Calculated properties

Mn₂STe (space group Pm, monoclinic) by DFT (PBEsol) (remark: doubtful: the gap is so narrow that the bands may be inverted) => me* 5.04 m0
wurtzite ZnSe (space group P63mc), at 2 GPa by GLLB-SC => me* 0.12 m0; vs measured: ZnSe (zincblende, F-43m) at ambient pressure: electron mass = 0.14 m_e (300 K)
Mg₅Cd₂O₇ (space group I4/mmm, tetragonal) by DFT (PBE) => me* 0.26 m0
10H-ZnS (space group P63mc), +3% biaxial strain in the (10-10) plane by DFT (PBE) => me* 0.16 m0; vs measured: unstrained ZnS (F-43m): electron mass = 0.2 m_e (infrared cyclotron resonance in pulsed fields)
Ba3CaBr8 (space group Pm-3m) by DFT-LDA => me* 0.44 m0
In₄Se₃S (space group P-6m2, hexagonal) by PBE+D3 => me* 0.08 m0
Ga₃AlO₆ (space group Cm, monoclinic), (010) biaxial strain, ε∥ = -1.5%, ε⊥ = 0 by DFT (PBEsol) => me* 0.28 m0
tungsten trisulfide (space group P-42₁m, tetragonal) by LAK => me* 1.35 m0
YScGaN₃ (space group C2/m, monoclinic) by optB88-vdW => me* 0.39 m0
ScGa2AlO6 (space group Cm), at 2.5 GPa by DFT-LDA => me* 0.34 m0
TiGe₂S₂O₄ (space group P1, triclinic) by r2SCAN meta-GGA (remark: doubtful) => me* 5.11 m0
tin disulfide (space group Fd-3m, cubic), [111] axis strained uniaxially by -0.8% by DFT (PBE) => me* 0.40 m0
MgAl₂HfO₆ (space group P4/mmm, tetragonal) by DFT (PBEsol) => me* 0.35 m0
CsAuF₂ (space group R-3m, rhombohedral) by PBEsol+U (remark: doubtful: the gap is so narrow that the bands may be inverted) => me* 0.50 m0
Mo₂SeS₃, nanosheet, uniaxial strain of +1.2% parallel to the shortest primitive vector by DFT (PBE) => me* 0.47 m0
Pb₂SnTiO₆ (space group P4/mmm, tetragonal) by DFT (PBEsol) => me* 0.28 m0